Simulation summary

Formula	Space group	Case	Functional	Remark	Result	measured
PbWO3	P1	-	r2SCAN+U	-	total magnetic moment per atom 0.29 Bohr magnetons per atom	-
YAl3Te6	P2/m	no spin	r2SCAN+rVV10	-	mean atomic volume 33.1 Å3/atom	-
Mn2 O6 Ti1	P42/mnm, No. 136	-	r2SCAN	-	ΔE_f -2.43 eV/atom	-
Ni1 P1 Pd1	P-62m, No. 189	-	r2SCAN	-	total magnetic moment per atom 0.00 Bohr magnetons per atom	-
Pt2TiSiS6	Pm	-	r2SCAN+rVV10	-	total magnetic moment per atom 0.00 Bohr magnetons per atom	-
Mn5 Pd1 Pt4	C2/m, No. 12	(40-1) slab	r2SCAN	-	vacuum work function 4.34 eV	-
1T-ZrSe2	P-3m1, No. 164	-	r2SCAN+rVV10	-	ΔE_f -1.57 eV/atom	-
Cr4 Si3	C2/m, No. 12	-	r2SCAN	-	mean atomic volume 12.3 Å3/atom	-
Bi1 Cd1 Li1	F-43m, No. 216	-	r2SCAN+D4	-	ΔE_f -0.33 eV/atom	-
Al2 Fe1 Te6 Zn1	R-3m, No. 166	-	r2SCAN+rVV10	-	ΔE_f -0.28 eV/atom	-
As1 Mn1	F-43m, No. 216	-	r2SCAN	-	total magnetic moment per atom 2.00 Bohr magnetons per atom	As1 Mn1 (hexagonal NiAs-type, P63/mmc): saturation moment per atom = 1.725 μB (4.2 K)
Cu1 Ni1 O6 Ru2	C2/m, No. 12	-	r2SCAN+U	-	total magnetic moment per atom 0.30 Bohr magnetons per atom	-
Ag2 F4 Sr1	I4/mmm, No. 139	-	r2SCAN	-	bulk elastic modulus 75 GPa	-
Cu1 Ga1 S4 Zn2	P2221, No. 17	nonmagnetic calculation	r2SCAN+rVV10	-	mean atomic volume 18.9 Å3/atom	Cu1 Ga1 S4 Zn2 (I-42m): volume = 19.03 Å³/atom (299 K, diffraction)
Co1 La1 Mn1 Si2	P4/nmm, No. 129	-	r2SCAN	-	bulk elastic modulus 100 GPa	-
Ni4Pd5Cu	P4/mmm	-	LDA	-	shear modulus of elasticity 78 GPa; tensile modulus 209 GPa	-
N4 Ta1 Tb1 Ti1	P4/nmm, No. 129	-	r2SCAN	-	mean atomic volume 12.3 Å3/atom	-
Co12 Fe5 Y2	R-3m, No. 166	-	r2SCAN	-	maximum local moment m_max 2.89 Bohr magnetons; saturation magnetization 1.57 T; magnitude of the spin polarization at the Fermi level 62 %; ferromagnetic stabilization energy relative to the lowest competing magnetic order 122 meV per magnetic atom	-
As2 Ca3 Pt1	Pnma, No. 62	-	r2SCAN	-	ΔE_f -1.24 eV/atom	-
Ta3Mn2GaN	Fd-3m	-	r2SCAN	-	computed E_g 0.00 eV	-
CrSBr	Pmmn	transition: either	HSE06 fit to orders, Monte Carlo	-	magnetic transition temperature from a fit to HSE06 energies of spin configurations 141 K	-
Na4CdO3	Imm2	(031) surface	r2SCAN+rVV10	may be polar	surface energy per unit area 0.72 J/m²	-
Au2AgGa	Pmc21	-	r2SCAN	-	crystal density 13.38 g/cm3; energy relative to competing phases 14 meV per atom; cohesive energy E_c 3.27 eV/atom; DOS at E_F 0.26 per eV per atom	-
Fe3 In1 O6	Pc, No. 7	-	r2SCAN	-	largest altermagnetic splitting between spin-up and spin-down bands 0.18 eV; average altermagnetic (AM) splitting of opposite-spin bands 0.035 eV; E(lowest non-altermagnetic order) − E(lowest altermagnetic order) 17.7 meV per magnetic atom	-